Simulation summary

At the r2SCAN+U+rVV10 level, CoF₂·2H₂O (space group Imm2, no. 44) shows a ρ of 3.17 g/cm3 and a decomposition energy ΔEd (compound minus competing phases) of 35 meV per atom. At the PBE level, Li₅Sn (space group Cmcm, no. 63) shows a heat of formation of -0.3 eV atom⁻¹. According to r²SCAN, CoPt₂Zn (space group P4/mmm, no. 123) has a cell volume per atom of 14 Å3/atom. At the PBE force theorem level, K2MnPdCl6 (space group P21/c) (transition: Néel) shows a Curie–Weiss temperature from the magnetic force theorem of -307 K, a magnon bandwidth W (force theorem) of 351 meV and a magnon speed vm (force theorem) of 32.6 km/s. According to r2SCAN+rVV10, Li₂MgRuSi (space group R3m, no. 160) has a heat of formation of -0.3 eV atom⁻¹. At the r2SCAN+rVV10 level, KLaO2 (space group R-3m) shows a heat of formation of -2.9 eV atom⁻¹. According to r²SCAN, Mn₂WAl (space group Fm3̄m, no. 225) has a net magnetization of 1.3 μ_B/atom. According to HSE06+D3, (ICl₃O)(Cl₂) (space group Cm, no. 8) has a heat of formation of -0.1 eV atom⁻¹. According to r2SCAN+rVV10, Pb₂PdBr₆ (space group P2₁/c, no. 14) has a ΔE for Br(s) release of 0.60 eV atom⁻¹ and a first-stage gravimetric bromine release capacity of 16.0 %. According to r2SCANh, SrLu₂O₄ (space group Fd3̄m, no. 227) has a cell volume per atom of 16 Å3/atom. According to r²SCAN, Li₂Pd₂Sn (space group R3̄m, no. 166) has a cell volume per atom of 16 Å3/atom. According to PBE, LiZn₂ReN₄ (space group Pmn2₁, no. 31) has a ρ of 6.36 g/cm3, a decomposition energy ΔEd (compound minus competing phases) of -64 meV per atom and a cohesion energy of 4.34 eV atom⁻¹. According to G0W0 from r2SCAN, Li₄SrP₂ (space group R3̄m, no. 166) has a calculated Eg,dir − Eg (G0W0, no excitonic effects) of 0.81 eV. According to PBE, CaAgAs (space group P6̄2m, no. 189) has a ρ of 5.66 g/cm3, a decomposition energy ΔEd (compound minus competing phases) of -64 meV per atom, a cohesion energy of 3.26 eV atom⁻¹ and a N(EF) of 0.01 per eV per atom. At the r2SCAN+rVV10 level, ordered MgBr₁.₅Cl₀.₅ (space group R3̄m, no. 166) (spin-unpolarized) shows a heat of formation of -1.5 eV atom⁻¹. According to HSE06, NaLiCu₂Te₂ (space group P4mm, no. 99) has a calculated band gap Eg of 1.9 eV. According to r2SCAN+rVV10, BaTh2TeSe4 (space group Pmc21) (remark: the crystal is unstable) has a reaction energy for release of solid selenium of 1.57 eV per Se atom. At the r²SCAN level, NdHo₃S₆ (space group P2₁/m, no. 11) shows a B0 of 79 GPa. According to r²SCAN, ScMoO3 (space group R-3) has a heat of formation of -2.8 eV atom⁻¹. At the r2SCAN+rVV10 level, Cr3CNCl2 (space group R3m) shows a calculated band gap Eg of 0.5 eV. According to BEEF-vdW, L12 HfPt3 (space group Pm-3m) has a cell volume per atom of 17 Å3/atom. Measurements on HfPt3 (P63/mmc) find a volume of 15.83 Å³/atom (diffraction). At the HSE06 level, Rb2LiAlF6 (space group P-3m1) shows a net magnetization of 0.0 μ_B/atom. According to r2SCAN+rVV10, KMo₄O₁₂ (space group C2/m, no. 12) (spin-unpolarized) has a ρ of 4.34 g/cm3, a cohesion energy of 5.63 eV atom⁻¹ and a N(EF) of 0.06 per eV per atom. According to PBE, γ-Ti3O5 (space group C2/c) has a heat of formation of -2.9 eV atom⁻¹. Experimentally, Ti3O5 (C2/m) has a formation enthalpy of -2459 kJ/mol, or -3.186 eV/atom (298 K, Kubaschewski thermochemical tables).